DFT results

## brucite-type H2CdO2, -0.5% [0001] uniaxial strain
DFT-LDA results
volume: 9.0 Å^3/atom
expt.: unstrained H2CdO2 (Cm): volume 9.85 Å³/atom (diffraction)

## PbCaRu2O6 (I-42m, No. 121), -2% [100] uniaxial strain
GGA-PBE results
volume: 12.1 Å^3/atom